Within GGA-PBEsol, CaMg7B2 (space group P3m1) is found to have a ρ of 1.98 g cm⁻³ and a total DOS at the Fermi energy of 0.39 per eV per atom.
Within HSE, CaGaTeBr3 (space group P3m1) is found to have a calculated Eg of 2.69 eV.
Within r2SCAN+rVV10, LiPb2Br5 (space group C2/c) is found to have an E_form of -1.23 eV atom⁻¹.
Within r²SCAN, Li3TaS4 (space group C2) is found to have a ρ of 3.92 g cm⁻³ and an energy of cohesion of 4.43 eV atom⁻¹.
rock-salt SnAs (space group Fm-3m) was studied in isotropic Eliashberg theory in r2SCAN, where its isotropic Eliashberg Tc (r2SCAN) equals 1.6 K. In experiments on it, the superconducting temperature is 3.5 K (NaCl structure).
TbRhIn (space group P-62m) was studied in r²SCAN, where its V/N equals 21.1 Å^3/atom. In the lab, TbRhIn (P-62m) shows a volume of 21.02 Å³/atom (diffraction).
Within r2SCAN+rVV10, Hg3TaF6 (space group P-31m) is found to have a V/N of 16.4 Å^3/atom.
Within r2SCAN+rVV10, TlCrSn2S6 (space group P-31m) is found to have an E_form of -0.67 eV atom⁻¹.
ordered CuTe0.75Se0.25 (space group Pmm2) was studied in r2SCAN+rVV10, where its ρ equals 6.86 g cm⁻³, its E_hull (compound itself excluded from the hull) equals 11 meV/atom, its energy of cohesion equals 3.43 eV atom⁻¹ and its total DOS at the Fermi energy equals 0.56 per eV per atom.
Rh2MnIn (space group Fm-3m) was studied in r²SCAN, where its E_form equals -0.53 eV atom⁻¹.
HfAlGe (space group Cmcm) (element: Ge) was studied in PET-OMAD, harmonic (on a structure that the potential relaxed and DFT didn't), where its frequency of the softest zone-centre optic mode with a machine-learning interatomic potential (negative when imaginary) equals 85 cm^-1, its MLIP highest zone-center phonon frequency without the non-analytical correction equals 333 cm^-1, its lowest phonon frequency at cell-doubling wavevectors from a machine-learning potential (negative if imaginary) equals 58 cm^-1, its largest imaginary phonon frequency from a machine-learning potential (given as negative, 0 if none) equals 0 cm^-1, its phonon ω_max (MLIP) equals 357 cm^-1 and its average phonon frequency from a machine-learning interatomic potential equals 176 cm^-1.
Within r2SCAN+rVV10, Na4BaBi2Te (space group P4/mmm) is found to have a highest Bi-209 NQR transition frequency of 172.7 MHz.
SrTl2Pb (space group P4/mmm) was studied in r²SCAN, where its photon-energy span of the hyperbolic band equals 0.00 eV, its CIELAB chroma C*ab equals 3, its lightness in CIE L*a*b* colour space equals 91, its a* (redness/greenness) equals -2, its b* equals 2 and its lowest plasma energy Ep over electric-field directions equals 6.80 eV.
ScCrSe2S (space group P-1) was studied in r²SCAN, where its calculated Eg equals 0.30 eV.
Within GGA-PBEsol, Sc3CdC (space group Pm-3m) is found to have an E_form of -0.51 eV atom⁻¹.
CsSrAsO4 (space group Cmcm) was studied in r2SCAN, of the electrons alone, at long wavelengths, where its real part of the refractive index equals 1.706 and its linear birefringence equals 0.048.
Within r²SCAN, SrIrGe3 (space group I4mm) is found to have a phonon-limited resistivity at room temperature along the most conductive direction (r2SCAN) of 21.67 μΩ·cm, a ρ_max/ρ_min over crystal directions in r2SCAN of 1.53, a ρph(77 K) from Ziman's resistivity formula of 4.90 μΩ·cm, a temperature coefficient of the phonon-limited resistivity at room temperature in r2SCAN of 0.355 % per K, a Drude relaxation time at room temperature (r2SCAN) of 10.3 fs and an unscreened plasma frequency ωp from the r²SCAN functional of 4.10 eV.
SrZn2 (space group P6/mmm) (wavelength: 633, thickness: 10) was studied in PBEsol, from the optical spectrum, where its intraband plasma frequency equals 5.93 eV.
Within r²SCAN, ZnAl7 (space group Fm-3m) is found to have a ρ of 3.36 g cm⁻³, an E_hull (compound itself excluded from the hull) of 23 meV/atom, an energy of cohesion of 3.31 eV atom⁻¹ and a total DOS at the Fermi energy of 0.31 per eV per atom.
LiMnAuTe2 (space group P3m1) was studied in r2SCAN+rVV10, where its V/N equals 24.0 Å^3/atom.
Within r²SCAN, K2ZnGeO4 (space group I-4) is found to have a net magnetic moment μ of 0.00 μB per atom.
ordered BaAlGe0.5Si0.5 (space group P-6m2) was studied in r²SCAN, where its ρ equals 4.22 g cm⁻³, its E_hull (compound itself excluded from the hull) equals 2 meV/atom, its energy of cohesion equals 3.82 eV atom⁻¹ and its total DOS at the Fermi energy equals 0.46 per eV per atom.
Within HSE, KBiTi2O6 (space group R3) is found to have an optical permittivity ε_opt of 4.01, a lowest optical phonon frequency at Γ of 121 cm^-1 and a maximum phonon frequency ω_max at Γ (with NAC) of 767 cm^-1.
Ti3MoC4 (space group R-3m) was studied in r²SCAN, where its V/N equals 10.2 Å^3/atom.